DFT results

[r2SCAN] cubic Ca₄H₇F (P4̄3m): volume = 13.3 Å^3/atom
[rVV10] SbNTe (P21/c), +2% biaxial strain in the (001) plane: volume = 35.4 Å^3/atom
[r2SCAN] tetragonal Al₄SnSiTe₂ (I4̄): volume = 28.3 Å^3/atom
[rSCAN] B1 ZrC, +2% uniaxial strain along [111]: volume = 13.2 Å^3/atom; vs experiment: unstrained ZrC (Fm-3m): volume = 12.98 Å³/atom (298 K, diffraction)
[HSE06] hexagonal Ti (P6/mmm), +2.4% uniaxial strain along [1-100]: volume = 17.1 Å^3/atom; vs experiment: unstrained Ti (P63/mmc): volume = 17.66 Å³/atom (diffraction)
[r2SCAN] CoPdGe4 (R-3m), -2% biaxial strain in the (0001) plane: volume = 16.3 Å^3/atom
[PET-MAD-S 1.6 (machine-learned potential)] CV2 (P-3m1), -2.4% uniaxial strain along [11-20]: volume = 10.6 Å^3/atom; vs experiment: unstrained CV2 (Pbcn): volume = 10.99 Å³/atom (diffraction)
[PBEsol+D3(BJ)] monoclinic KNaZnO₂ (C2/c): volume = 14.5 Å^3/atom; vs experiment: KNaZnO2 (P21/c): volume = 15.13 Å³/atom (diffraction)
[vdW-DF3-opt2] rhombohedral La₂Rh₃Ge (R3̄m): volume = 18.9 Å^3/atom
[LDA] VRh (P2/m), +1% biaxial strain in the (001) plane: volume = 13.1 Å^3/atom; vs experiment: unstrained VRh (P4/mmm): volume = 13.58 Å³/atom (diffraction)
[revTPSS] B2 NiAl (Pm3̄m), -2% uniaxial strain along [110]: volume = 11.6 Å^3/atom; vs experiment: unstrained NiAl (Pm-3m): volume = 11.96 Å³/atom (diffraction)
[HSE06] SnGe5C2 (R3m): volume = 18.6 Å^3/atom
[HSE06] tetragonal Na₂O (P4₂/mnm): volume = 16.4 Å^3/atom; vs experiment: Na2O (Fm-3m): volume = 14.25 Å³/atom (diffraction)
[r2SCAN] tetragonal Y₆Zn₂AlIn₃ (I4mm): volume = 24.7 Å^3/atom
[PBEsol] tetragonal Zn₃CoN (P4/mmm), +1% uniaxial strain along [001]: volume = 12.3 Å^3/atom
[r2SCAN] alpha-V2O5 (Pmmn), +0.5% biaxial strain in the (001) plane: volume = 12.7 Å^3/atom; vs experiment: unstrained V2O5 (Pmmn): volume = 12.80 Å³/atom (292 K, diffraction)
[Tersoff (force field)] beta-BeO, +1.5% biaxial strain in the (110) plane: volume = 8.1 Å^3/atom; vs experiment: unstrained BeO (P42/mnm): volume = 6.97 Å³/atom (diffraction)
[LDA] tetragonal Cs₃RbN₆I₂ (P4): volume = 26.5 Å^3/atom
[PBEsol] Al2CS (P-4m2): volume = 15.2 Å^3/atom
[r2SCAN] cubic Co₅Al₃ (Im3̄m): volume = 11.4 Å^3/atom
[mBEEF] trigonal KLiBe₂P₂ (P3̄m1): volume = 17.0 Å^3/atom
[PBEsol] cubic HfIr₇ (Fm3̄m): volume = 14.6 Å^3/atom
[r2SCAN] tetragonal NdCuP₂ (I4̄m2): volume = 18.5 Å^3/atom
[PET-MAD-S 1.6+D3(BJ) (machine-learned potential)] orthorhombic SbNbO₄ (Cmc2₁): volume = 13.7 Å^3/atom; vs experiment: SbNbO4 (Pna21): volume = 13.47 Å³/atom (diffraction)